Computed values

Formula	Space group	Case	measured	Theory	Remark	Result
Co10Mg2As3P	C2, #5	-	-	PBEsol	-	mass per unit volume 7.514 g cm⁻³; mean nearest-neighbor separation 2.296 Å; lattice constant a 7.264 Å; cell parameter along the b axis 9.230 Å; c 6.619 Å; cell angle beta (conventional cell) 117.1 °
wurtzite MgTe	-	-	density 3.86 g/cm³ (wurtzite, calculated density), a = 4.52, c = 7.33 Å (wurtzite)	HSE06+D3	-	mass per unit volume 3.809 g cm⁻³; mean nearest-neighbor separation 2.780 Å; lattice constant a 4.541 Å; c 7.415 Å; shortest interatomic distance involving Mg 2.780 Å
CrMoO3	R-3c	-	-	r2SCAN	-	mass per unit volume 5.721 g cm⁻³; mean nearest-neighbor separation 1.961 Å; lattice constant a 5.291 Å; c 14.08 Å; ⟨d⟩ from the Mo site to its 6 NNs 2.052 Å
CrNaSe2	R-3m, #166	-	a = 3.732, c = 20.237 Å (4 K, diffraction)	PBEsol	-	mass per unit volume 4.789 g cm⁻³; mean nearest-neighbor separation 2.637 Å; lattice constant a 3.718 Å; c 20.24 Å; ⟨d⟩ from the Na site to its 12 NNs 3.338 Å
Sn3HfO8	C222, #21	-	-	r2SCAN	-	mass per unit volume 6.669 g cm⁻³; mean nearest-neighbor separation 2.052 Å; lattice constant a 5.637 Å; cell parameter along the b axis 10.39 Å; c 5.636 Å; ⟨d⟩ from the Sn site to its 6 NNs 2.069 Å
Ge3C2	I-4m2, #119	at 4 GPa	-	r2SCAN+rVV10	-	mass per unit volume 5.873 g cm⁻³; mean nearest-neighbor separation 2.001 Å; min. C–1NN distance 1.622 Å; longest C bond length in the first coordination shell 1.888 Å; ΔV/V -9.589 %
Co7Ru	Pmmm, #47	-	-	r2SCAN	-	mass per unit volume 9.400 g cm⁻³; mean nearest-neighbor separation 2.483 Å; lattice constant a 2.526 Å; cell parameter along the b axis 5.070 Å; c 7.085 Å; ⟨d⟩ from the Ru site to its 12 NNs 2.558 Å
Ga2SiSe	Aem2	-	-	r2SCAN	-	mass per unit volume 4.412 g cm⁻³; mean nearest-neighbor separation 2.407 Å; lattice constant a 8.079 Å; cell parameter along the b axis 8.087 Å; c 11.36 Å
MgBeZn3Se5	Imm2	-	-	HSE06	-	mass per unit volume 4.628 g cm⁻³; mean nearest-neighbor separation 2.419 Å; lattice constant a 3.962 Å; cell parameter along the b axis 3.962 Å; c 28.54 Å; ⟨d⟩ from the Be site to its 4 NNs 2.304 Å
Mg5Cd2S4Se3	R3m, #160	-	-	r2SCAN	-	mass per unit volume 3.396 g cm⁻³; mean nearest-neighbor separation 2.490 Å; lattice constant a 4.126 Å; c 70.78 Å; ⟨d⟩ from the Mg site to its 4 NNs 2.502 Å
ScSi2	Cmcm	-	-	r2SCAN	-	mass per unit volume 3.314 g cm⁻³; mean nearest-neighbor separation 2.572 Å; lattice constant a 3.741 Å; cell parameter along the b axis 14.76 Å; c 3.671 Å; ⟨d⟩ from the Si site to its 8 NNs 2.714 Å
Sn2Te	Cmcm	-	-	PBEsol	-	mass per unit volume 7.408 g cm⁻³; mean nearest-neighbor separation 3.158 Å; lattice constant a 3.841 Å; cell parameter along the b axis 16.06 Å; c 5.307 Å; ⟨d⟩ from the Sn site to its 10 NNs 3.347 Å
CrRuFe2P4	Pm	-	-	r2SCAN	-	mass per unit volume 6.678 g cm⁻³; mean nearest-neighbor separation 2.261 Å; lattice constant a 5.283 Å; cell parameter along the b axis 3.095 Å; c 5.909 Å; cell angle beta (conventional cell) 90.08 °
PbHfO3	I4/m	-	-	r2SCAN	-	mass per unit volume 8.538 g cm⁻³; mean nearest-neighbor separation 2.012 Å; lattice constant a 13.08 Å; c 3.943 Å; shortest interatomic distance involving Pb 2.224 Å
V2PtCoSi4	Pm, #6	-	-	PBEsol	-	mass per unit volume 7.463 g cm⁻³; mean nearest-neighbor separation 2.373 Å; lattice constant a 5.829 Å; cell parameter along the b axis 2.806 Å; c 6.374 Å; cell angle beta (conventional cell) 91.72 °
TiMoP2	P63/mmc	-	-	r2SCAN	-	mass per unit volume 5.785 g cm⁻³; mean nearest-neighbor separation 2.466 Å; lattice constant a 3.249 Å; c 12.92 Å; ⟨d⟩ from the Ti site to its 6 NNs 2.495 Å
zinc blende BeS	F-43m, #216	+1% biaxial strain parallel to (001)	unstrained BeS (cubic, F-43m): density 2.36 g/cm³ (298 K)	HSE06	-	mass per unit volume 2.361 g cm⁻³; mean nearest-neighbor separation 2.109 Å; min. S–1NN distance 2.109 Å; longest S bond length in the first coordination shell 2.109 Å; perpendicular strain ε⊥ along the (001) normal -0.775 %
MgAu2Ga	Fm-3m	-	-	r2SCAN	-	mass per unit volume 11.95 g cm⁻³; mean nearest-neighbor separation 2.803 Å; lattice constant a 6.473 Å; ⟨d⟩ from the Ga site to its 8 NNs 2.803 Å
WNa3O4	I-42m, #121	-	-	r2SCAN	-	mass per unit volume 4.409 g cm⁻³; mean nearest-neighbor separation 2.021 Å; lattice constant a 5.523 Å; c 7.822 Å; ⟨d⟩ from the W site to its 4 NNs 1.841 Å
hcp Rh	P63/mmc	-	Rh (Fm-3m): density 12450 kg/m³, or 12.45 g/cm³ (300 K)	r2SCAN	doubtful	mass per unit volume 12.37 g cm⁻³; mean nearest-neighbor separation 2.680 Å
Ti2Ta	Fd-3m, #227	-	-	r2SCAN	-	mass per unit volume 8.793 g cm⁻³; mean nearest-neighbor separation 2.796 Å; lattice constant a 7.477 Å; ⟨d⟩ from the Ti site to its 6 NNs 2.644 Å
CrPt6Cu	P4/mmm	P4/mmm order with 33% unlike pairs	-	PBEsol	-	mass per unit volume 18.78 g cm⁻³; mean nearest-neighbor separation 2.707 Å
Si4Se5S	C2/m	-	-	PBEsol	-	mass per unit volume 4.509 g cm⁻³; mean nearest-neighbor separation 2.461 Å; lattice constant a 15.62 Å; cell parameter along the b axis 3.510 Å; c 7.411 Å; cell angle beta (conventional cell) 102.3 °
AlPt12Mo3	P4/mmm, #123	-	-	PBEsol	-	mass per unit volume 18.43 g cm⁻³; mean nearest-neighbor separation 2.752 Å; lattice constant a 3.906 Å; c 15.68 Å; ⟨d⟩ from the Mo site to its 12 NNs 2.765 Å